Relaxed structures from a DFT study of Al on Pb's site in PbS (Fm-3m)

They can include metastable forms and reference structures, such as a clean host or a free molecule. Learned potentials proposed many of the starting structures, and made any amorphous part.

A periodic cell (AlPb26S27, charge +1), relaxed in r2SCAN+rVV10 with forces of up to 0.13 eV/Å left:
54
Lattice="8.9129 0 -8.9129 0 8.9129 -8.9129 8.9129 8.9129 0" pbc="T T T"
Pb 11.921 11.909 -17.76
Al 9.389 8.918 -17.342
S 8.982 8.92 -15.08
S 11.86 11.883 -14.877
S 14.836 14.864 -14.917
Pb 5.967 8.929 -14.827
Pb 8.979 11.908 -14.822
Pb 14.905 11.901 -14.806
Pb 11.954 14.859 -14.784
Pb 12.038 8.931 -14.701
S 8.865 5.951 -11.949
Pb 3.003 8.925 -11.862
S 5.893 8.908 -11.932
Pb 8.943 8.935 -11.915
S 11.839 8.913 -11.861
S 8.866 11.857 -11.947
S 14.806 11.861 -11.928
S 11.817 14.864 -11.901
Pb 5.986 5.954 -11.835
Pb 11.939 5.954 -11.826
Pb 14.945 8.928 -11.795
Pb 5.991 11.903 -11.838
Pb 11.935 11.904 -11.836
S 8.771 8.954 -9.06
S 8.841 2.142 -8.986
S 5.874 5.945 -8.958
S 5.876 11.859 -8.957
S 8.839 15.697 -8.991
Pb 6 2.885 -8.857
Pb 3.011 5.95 -8.854
S 11.806 5.963 -8.925
Pb 8.952 6.076 -8.872
Pb 14.92 6.065 -8.862
Pb 5.912 8.932 -8.885
Pb 11.937 8.925 -8.85
S 14.678 8.917 -8.912
Pb 8.958 11.832 -8.87
S 11.805 11.863 -8.926
S 2.736 8.919 -8.843
S 5.925 2.96 -6.006
S 2.947 5.948 -5.965
S 8.896 5.963 -6.017
S 5.962 8.911 -5.978
S 8.899 11.867 -6.021
Pb 3.047 2.991 -5.868
Pb 0.062 5.953 -5.906
Pb 6 5.953 -5.892
Pb 8.976 8.928 -5.892
S 11.912 8.912 -5.915
S 8.91 8.917 -3.146
S 2.906 2.959 -2.984
S 5.892 5.951 -3.02
Pb 0.056 2.887 -2.915
Pb 8.968 6.06 -2.913

A periodic cell (AlPb63S64, charge +1), relaxed in r2SCAN+rVV10:
128
Lattice="-11.8838 0 11.8838 0 11.8838 11.8838 -11.8838 11.8838 0" pbc="T T T"
Pb -8.913 8.924 0.022
S -11.803 11.893 2.781
Pb -5.931 2.98 2.993
S -2.966 2.969 2.972
Pb -8.901 5.948 2.988
S -5.938 5.95 2.978
Pb -2.967 5.946 2.981
Pb -11.867 8.924 2.975
S -8.912 8.923 2.977
Pb -5.923 8.911 2.996
Pb -8.797 11.892 3.093
S -5.942 2.982 5.949
S -2.967 5.95 5.948
S -11.882 8.928 5.898
S -14.861 11.893 5.942
S -11.881 14.861 5.898
Pb -8.898 2.979 5.958
Pb -2.976 2.98 5.95
Pb -11.884 5.938 5.967
S -8.913 5.949 5.952
Pb -5.925 5.952 5.964
Pb -14.858 8.922 5.95
Pb -8.895 8.911 5.967
S -5.941 8.922 5.95
Pb -2.97 8.918 5.962
Pb -17.811 11.893 5.964
Pb -11.867 11.892 6.029
S -8.917 11.893 5.985
Pb -11.884 17.848 5.967
S -11.894 11.894 8.826
S -8.919 2.969 8.923
Pb -5.941 2.979 8.915
Pb -14.85 5.936 8.924
Pb -8.91 5.947 8.923
S -11.883 5.959 8.919
S -5.944 5.95 8.924
Pb -2.967 5.965 8.923
Pb -17.824 8.922 8.916
S -14.857 8.918 8.918
Pb -11.883 8.894 8.885
S -8.918 8.918 8.924
Pb -5.928 8.919 8.92
S -2.97 8.934 8.921
S -17.833 11.893 8.916
Pb -14.871 11.893 8.903
Pb -8.902 11.893 8.936
S -5.937 11.894 8.905
S -14.857 14.869 8.918
Pb -11.883 14.892 8.885
S -8.918 14.868 8.923
S -11.883 17.828 8.918
S -11.907 2.176 11.867
Pb -17.806 5.938 11.891
S -14.856 5.958 11.892
Pb -11.88 6.043 11.893
S -8.942 5.966 11.896
S -11.898 8.825 11.877
S -17.876 8.927 11.893
Pb -14.888 8.893 11.891
Pb -8.877 8.915 11.896
S -5.921 8.92 11.894
Pb -2.957 9.023 11.9
Pb -17.747 11.892 11.907
S -14.947 11.893 11.884
Pb -11.87 11.892 11.901
S -9.052 11.894 11.9
Pb -5.944 11.892 11.898
S -3.143 11.893 11.905
Pb -2.958 14.765 11.9
Pb -20.798 14.86 11.906
S -17.876 14.86 11.893
Pb -14.889 14.893 11.891
Pb -8.877 14.871 11.896
S -5.921 14.866 11.894
S -11.897 14.962 11.877
Pb -11.88 17.744 11.893
Pb -17.806 17.847 11.891
S -14.856 17.828 11.892
S -8.941 17.822 11.896
S -11.907 21.611 11.866
S -20.994 11.893 11.97
Al -23.257 11.893 12.401
S -11.874 11.893 14.721
S -11.878 5.965 14.833
Pb -3 11.892 14.837
S -11.878 17.822 14.832
S -14.85 8.918 14.856
Pb -11.878 8.914 14.898
S -8.916 8.925 14.858
S -17.788 11.893 14.859
Pb -14.839 11.893 14.876
Pb -8.906 11.892 14.868
S -5.924 11.893 14.864
Pb -23.751 14.861 14.858
S -20.797 14.863 14.861
Pb -17.806 14.874 14.881
S -14.85 14.868 14.856
Pb -11.878 14.871 14.897
S -8.916 14.86 14.858
Pb -20.785 17.837 14.872
S -17.821 17.836 14.861
Pb -14.85 17.838 14.865
Pb -17.816 20.805 14.877
S -14.851 20.817 14.856
S -14.871 11.892 17.84
Pb -11.877 11.893 17.83
S -8.914 11.893 17.849
S -17.824 14.864 17.835
Pb -14.853 14.866 17.845
S -20.798 17.836 17.836
Pb -17.809 17.833 17.848
S -14.851 17.836 17.832
Pb -20.781 20.806 17.842
S -17.825 20.804 17.833
S -11.88 8.921 17.853
Pb -17.786 11.892 17.871
Pb -20.778 14.874 17.852
S -11.88 14.867 17.853
S -11.871 11.893 20.632
Pb -11.875 9.022 20.816
Pb -14.824 11.893 20.834
Pb -8.936 11.893 20.775
Pb -11.875 14.765 20.816
Pb -17.812 14.867 20.805
S -14.854 14.852 20.805
Pb -20.793 17.838 20.807
S -17.828 17.836 20.807
S -20.803 20.817 20.807

A periodic cell (AlPb26S27, charge +1), relaxed in r2SCAN+rVV10 with forces of up to 0.13 eV/Å left:
54
Lattice="8.9129 0 -8.9129 0 8.9129 -8.9129 8.9129 8.9129 0" pbc="T T T"
S 8.92 8.913 -15.242
Pb 5.975 8.915 -14.879
S 11.893 11.873 -14.855
S 14.875 14.869 -14.894
Pb 11.894 14.849 -14.846
Pb 8.904 8.918 -11.954
S 8.888 5.977 -11.879
S 5.945 8.909 -11.89
S 11.842 8.91 -11.854
S 8.89 11.844 -11.874
Pb 11.877 11.893 -11.881
S 14.839 11.865 -11.908
Pb 14.854 14.849 -11.889
S 11.854 14.87 -11.868
Pb 8.916 14.892 -11.84
S 8.916 2.396 -8.921
Pb 5.989 2.936 -8.915
Pb 2.934 5.979 -8.908
S 5.952 5.98 -8.942
Pb 8.921 5.991 -8.908
S 11.859 5.983 -8.904
Al 0.006 8.91 -8.911
S 2.581 8.912 -8.915
Pb 5.883 8.921 -8.936
S 8.918 8.916 -8.92
Pb 11.977 8.918 -8.892
S 15.229 8.909 -8.926
S 5.959 11.842 -8.939
Pb 8.917 11.847 -8.91
S 11.86 11.842 -8.9
Pb 5.999 14.888 -8.918
S 8.909 15.424 -8.925
Pb 8.921 2.942 -5.981
S 5.968 2.95 -5.973
Pb 0.015 5.979 -5.986
S 8.928 5.979 -5.973
S 5.976 8.91 -5.991
S 11.874 8.917 -5.965
S 8.933 11.844 -5.971
Pb 5.955 11.892 -5.956
Pb 2.985 2.984 -5.931
Pb 5.956 5.937 -5.945
S 2.977 5.959 -5.947
Pb 2.977 8.914 -5.943
Pb 8.942 8.915 -5.854
Pb 2.952 0.004 -2.952
Pb 5.943 2.98 -2.971
Pb 2.974 5.933 -2.967
S 5.926 5.949 -2.994
Pb 5.957 8.909 -2.962
Pb 0.008 2.932 -2.931
S 2.947 2.953 -2.95
S 8.899 8.912 -2.614
Pb 2.941 2.939 -0.001

A periodic cell (AlPb26S27, charge +1), relaxed in r2SCAN+rVV10 with forces of up to 0.12 eV/Å left:
54
Lattice="8.9129 0 -8.9129 0 8.9129 -8.9129 8.9129 8.9129 0" pbc="T T T"
S 8.934 8.908 -15.386
S 14.9 14.833 -14.865
S 11.907 11.851 -14.844
S 8.92 5.921 -11.856
S 5.969 8.883 -11.856
Pb 8.879 8.879 -11.929
S 8.915 11.838 -11.882
S 14.87 11.847 -11.877
Pb 11.858 11.861 -11.921
S 11.883 14.832 -11.855
Pb 14.811 14.823 -11.942
S 11.853 8.884 -11.833
Pb 8.878 5.866 -8.962
Pb 5.901 8.882 -8.955
Pb 11.779 14.843 -8.958
Al 8.912 0.355 -8.924
S 8.919 2.674 -8.917
S 5.976 5.923 -8.916
S 11.893 5.926 -8.894
S 8.896 8.751 -8.936
S 2.439 8.9 -8.909
Pb 11.854 8.881 -8.938
S 15.406 8.899 -8.919
S 5.956 11.838 -8.918
S 11.887 11.839 -8.895
Pb 8.891 11.927 -8.947
Pb 14.827 11.867 -8.949
S 8.921 14.703 -8.911
Pb 8.877 14.842 -6.053
S 5.984 2.931 -5.954
Pb 8.893 2.959 -5.964
Pb 5.912 5.923 -5.987
Pb 11.861 5.915 -5.981
Pb 2.9 8.9 -6.022
S 6.009 8.886 -5.974
Pb 8.9 8.88 -5.974
Pb 14.877 8.89 -6.014
Pb 5.917 11.866 -5.977
Pb 11.872 11.87 -5.97
S 2.993 5.93 -5.933
S 8.946 5.932 -5.941
S 11.898 8.89 -5.948
S 8.942 11.848 -5.949
Pb 5.901 2.957 -3.021
Pb 2.93 5.925 -3.011
S 5.962 5.915 -2.956
Pb 8.878 5.933 -2.953
Pb 5.965 8.895 -2.959
Pb 11.819 8.892 -2.964
Pb 8.888 11.867 -3.009
S 2.968 2.933 -2.944
S 8.912 8.903 -2.438
Pb 2.959 2.962 -0.033
Pb 5.969 5.932 -0.042

A periodic cell (AlPb26S27, charge +1), relaxed in HSE06:
54
Lattice="8.9129 0 -8.9129 0 8.9129 -8.9129 8.9129 8.9129 0" pbc="T T T"
Pb 11.93 11.891 -17.759
Al 9.402 8.924 -17.336
S 8.98 8.918 -15.072
S 11.862 11.885 -14.875
S 14.837 14.865 -14.922
Pb 8.982 5.965 -14.798
Pb 5.959 8.928 -14.824
Pb 8.982 11.893 -14.811
Pb 14.91 11.901 -14.804
Pb 11.958 14.865 -14.782
Pb 12.027 8.928 -14.713
S 8.862 11.856 -11.953
S 8.862 5.95 -11.945
Pb 3.005 8.928 -11.868
S 5.888 8.909 -11.933
Pb 8.944 8.935 -11.895
S 11.843 8.913 -11.87
S 14.804 11.855 -11.933
S 11.815 14.865 -11.899
Pb 5.995 5.953 -11.831
Pb 11.94 5.957 -11.825
Pb 14.946 8.93 -11.796
Pb 5.996 11.905 -11.831
Pb 11.938 11.9 -11.829
S 8.769 8.947 -9.056
S 8.835 2.147 -8.99
S 5.878 5.95 -8.961
S 5.87 11.855 -8.96
S 8.832 15.701 -8.992
Pb 5.994 2.87 -8.852
S 11.785 5.958 -8.928
Pb 8.959 6.109 -8.867
Pb 14.906 6.079 -8.854
Pb 5.931 8.935 -8.885
Pb 11.938 8.927 -8.857
S 14.65 8.915 -8.91
Pb 8.964 11.783 -8.865
S 11.792 11.868 -8.926
Pb 3.028 5.965 -8.846
S 2.752 8.917 -8.843
S 5.925 2.959 -6.006
S 2.948 5.946 -5.963
S 8.895 5.96 -6.039
S 5.954 8.913 -5.979
S 8.896 11.87 -6.033
Pb 3.047 2.993 -5.867
Pb 6.002 5.956 -5.888
Pb 8.971 8.927 -5.891
S 11.912 8.915 -5.913
S 8.912 8.916 -3.175
S 2.904 2.959 -2.986
S 5.892 5.956 -3.019
Pb 0.063 2.872 -2.92
Pb 8.976 6.077 -2.924

A periodic cell (AlPb26S27, net moment 1 μB), relaxed in HSE06:
54
Lattice="8.9129 0 -8.9129 0 8.9129 -8.9129 8.9129 8.9129 0" pbc="T T T"
Pb 11.917 11.911 -17.753
Pb 14.925 14.977 -17.766
Al 9.421 8.919 -17.313
S 8.99 8.921 -15.059
S 11.882 11.904 -14.856
S 14.851 14.868 -14.913
Pb 5.981 8.928 -14.826
Pb 8.988 11.911 -14.824
Pb 11.962 14.869 -14.777
Pb 12.028 8.931 -14.708
S 8.863 5.95 -11.974
S 8.865 11.858 -11.983
S 5.885 8.91 -11.942
Pb 8.952 8.93 -11.864
S 11.851 8.918 -11.861
S 14.811 11.859 -11.927
S 11.824 14.868 -11.886
Pb 6 5.952 -11.827
Pb 11.941 5.95 -11.813
Pb 3.004 8.929 -11.846
Pb 14.952 8.925 -11.785
Pb 5.994 11.898 -11.832
Pb 11.936 11.904 -11.814
Pb 8.976 14.977 -11.814
S 8.762 8.935 -9.063
S 8.827 2.098 -8.997
S 5.85 5.952 -8.959
S 5.84 11.858 -8.957
S 8.825 15.737 -8.999
Pb 6.019 2.886 -8.863
Pb 8.96 6.026 -8.868
S 11.821 5.961 -8.907
Pb 5.96 8.93 -8.877
S 14.631 8.911 -8.917
Pb 8.948 11.819 -8.879
S 11.81 11.883 -8.911
Pb 3.016 5.954 -8.835
S 2.762 8.92 -8.833
Pb 11.908 8.929 -8.841
S 5.934 2.97 -5.998
S 8.916 5.961 -6.003
S 5.965 8.919 -5.971
S 8.912 11.885 -6.013
Pb 3.043 2.985 -5.87
S 2.972 5.949 -5.941
Pb 6.014 5.949 -5.888
Pb 0.08 5.953 -5.899
Pb 8.989 8.929 -5.919
S 11.932 8.924 -5.895
Pb 6.013 11.906 -5.892
S 8.906 8.911 -3.194
S 2.912 2.97 -2.977
S 5.895 5.957 -3.018
Pb 0.054 2.888 -2.894

A periodic cell (AlPb26S27, charge +1), relaxed in DD-RSH-CAM:
54
Lattice="8.9129 0 -8.9129 0 8.9129 -8.9129 8.9129 8.9129 0" pbc="T T T"
Pb 11.925 11.892 -17.759
Al 9.401 8.924 -17.337
S 8.982 8.918 -15.075
S 11.862 11.885 -14.875
S 14.839 14.865 -14.923
Pb 8.982 5.965 -14.804
Pb 5.963 8.928 -14.827
Pb 8.982 11.893 -14.816
Pb 14.911 11.9 -14.805
Pb 11.959 14.867 -14.781
Pb 12.028 8.928 -14.712
S 8.862 11.855 -11.953
S 8.862 5.951 -11.944
Pb 3.002 8.928 -11.863
S 5.887 8.909 -11.935
Pb 8.944 8.934 -11.895
S 11.843 8.913 -11.868
S 14.804 11.855 -11.933
S 11.813 14.865 -11.897
Pb 5.993 5.953 -11.833
Pb 11.94 5.957 -11.825
Pb 14.948 8.929 -11.794
Pb 5.995 11.904 -11.833
Pb 11.937 11.899 -11.829
S 8.771 8.948 -9.054
S 8.835 2.145 -8.989
S 5.878 5.951 -8.961
S 5.871 11.853 -8.96
S 8.832 15.704 -8.992
Pb 5.995 2.874 -8.855
S 11.785 5.96 -8.926
Pb 8.957 6.107 -8.869
Pb 14.908 6.074 -8.856
Pb 5.93 8.934 -8.885
Pb 11.936 8.927 -8.856
S 14.656 8.915 -8.909
Pb 8.961 11.791 -8.868
S 11.791 11.866 -8.925
Pb 3.022 5.965 -8.846
S 2.749 8.917 -8.841
S 5.927 2.959 -6.007
S 2.948 5.946 -5.963
S 8.896 5.962 -6.04
S 5.957 8.913 -5.978
S 8.898 11.868 -6.034
Pb 3.048 2.991 -5.867
Pb 6.003 5.956 -5.889
Pb 8.972 8.927 -5.893
S 11.912 8.915 -5.912
S 8.914 8.916 -3.169
S 2.903 2.959 -2.983
S 5.892 5.956 -3.019
Pb 0.061 2.875 -2.919
Pb 8.973 6.073 -2.922

A periodic cell (AlPb26S27, net moment 1 μB), relaxed in DD-RSH-CAM with forces of up to 0.11 eV/Å left:
54
Lattice="8.9129 0 -8.9129 0 8.9129 -8.9129 8.9129 8.9129 0" pbc="T T T"
Pb 11.914 11.916 -17.757
Pb 14.926 14.971 -17.767
Al 9.406 8.921 -17.331
S 9.005 8.923 -15.069
S 11.881 11.898 -14.854
S 14.852 14.865 -14.907
Pb 5.988 8.929 -14.83
Pb 8.981 11.917 -14.826
Pb 11.961 14.865 -14.781
Pb 12.046 8.93 -14.698
S 8.862 5.949 -11.964
S 8.866 11.861 -11.974
S 5.884 8.91 -11.937
Pb 8.949 8.93 -11.877
S 11.845 8.917 -11.865
S 14.811 11.867 -11.923
S 11.83 14.866 -11.886
Pb 5.998 5.956 -11.831
Pb 11.934 5.952 -11.812
Pb 2.996 8.928 -11.837
Pb 14.95 8.925 -11.797
Pb 5.993 11.891 -11.837
Pb 11.929 11.899 -11.812
Pb 8.973 14.974 -11.813
S 8.771 8.931 -9.053
S 8.843 2.119 -8.98
S 5.86 5.951 -8.964
S 5.849 11.859 -8.961
S 8.837 15.722 -8.985
Pb 6.015 2.888 -8.864
Pb 8.957 6.034 -8.872
S 11.825 5.968 -8.906
Pb 5.946 8.93 -8.875
S 14.645 8.91 -8.922
Pb 8.944 11.819 -8.884
S 11.81 11.88 -8.909
Pb 3.011 5.948 -8.835
S 2.754 8.922 -8.822
Pb 11.916 8.93 -8.849
S 5.935 2.973 -5.995
S 8.92 5.968 -6
S 5.96 8.916 -5.981
S 8.917 11.883 -6.014
Pb 3.042 2.988 -5.874
Pb 0.078 5.946 -5.904
S 2.972 5.955 -5.937
Pb 6.016 5.953 -5.894
Pb 8.974 8.931 -5.909
S 11.922 8.921 -5.901
Pb 6.015 11.897 -5.898
S 8.905 8.909 -3.182
S 2.917 2.972 -2.977
S 5.896 5.95 -3.014
Pb 0.05 2.886 -2.9
